Simulation summary

1. HfSeTe, sheet, +3% biaxial strain in its plane: DFT (PBEsol) energy relative to the unstrained cell 15.56 meV/atom, mean in-plane stress, positive in tension 1.856 N/m
2. MoTe2, sheet, +0.8% uniaxial strain in its plane, at right angles to a shortest lattice vector: DFT (PBEsol) ionization potential 4.95 eV
3. Cs2KInI6 (space group Fm-3m), -1.2% biaxial strain in the (001) plane: DFT (PBE) energy relative to the unstrained cell 1.627 meV/atom, mean in-plane stress, positive in tension -0.469 GPa
4. rubidium hexafluoroantimonate (space group No. 148), -2.4% biaxial strain parallel to (10-10): DFT (PBEsol) lattice constant c 7.554 Å, density 4.182 g/cm³, mean distance to the nearest neighbour 2.033 Å, shortest distance from Sb to its first shell of neighbours 1.907 Å, longest distance from Sb to its first shell of neighbours 1.909 Å, strain normal to the (10-10) plane 1.510 % [lab value: unstrained RbSbF6 (R-3): c = 7.861 Å (single crystal, single-crystal X-ray diffraction)]
5. vacancy-ordered double perovskite cesium tellurium iodide: TASK calculated band gap 1.85 eV [lab value: optical gap = 1.52 eV (optical)]
6. Ag<sub>3</sub>Cu<sub>3</sub>Al<sub>2</sub> (space group No. 6): DFT (r2SCAN) density of states within about 0.2 eV of the Fermi level 0.308 states/eV per atom
7. InAu7O4 (space group C2/m): DFT (PBE) calculated band gap 0.47 eV
8. KCrSb<sub>4</sub> (space group No. 62): DFT (PBE) largest spin moment on one atom 2.950 μB
9. tetragonal calcium tungstate: DFT (PBE) lattice constant a 5.315 Å, lattice constant c 11.52 Å, density 5.875 g/cm³, mean distance to the nearest neighbour 1.919 Å, shortest distance from Ca to its first shell of neighbours 2.470 Å, longest distance from Ca to its first shell of neighbours 2.509 Å [lab value: a = 5.26, c = 11.35 Å (scheelite), density = 6.06 g/cm³ (scheelite, 298 K)]
10. CoSbS<sub>2</sub>Te<sub>2</sub> (space group No. 187): DFT (PBEsol) volume 21.2 Å³/atom
11. lead(II) oxide, 2D sheet: rev-vdW-DF2 ionization potential 4.72 eV
12. LaSbSc<sub>2</sub>O<sub>6</sub> (space group No. 155): DFT (r2SCAN) hole mass (harmonic mean over directions) 1.682 m_e
13. Hg<sub>6</sub>PSb (space group No. 187): PET-MAD-S 1.6 (machine-learned potential) (remark: doubtful: it includes the strain energy of another functional's geometry) formation energy 0.35 eV/atom
14. Hf<sub>5</sub>C<sub>2</sub>N<sub>3</sub> (space group No. 166), -4.5% biaxial strain parallel to (0001): DFT (r2SCAN) density of states within about 0.2 eV of the Fermi level 0.222 states/eV per atom
15. Cs2SnBr6 (space group Fm-3m): r2SCAN+SOC (remark: without LO-TO splitting) highest zone-center phonon 207 cm-1 [lab value: highest zone-centre phonon = 222 cm⁻¹ (298 K, nu3 (t1u) mode)]
16. TaNb (space group No. 129): PW91 density of states within about 0.2 eV of the Fermi level 1.459 states/eV per atom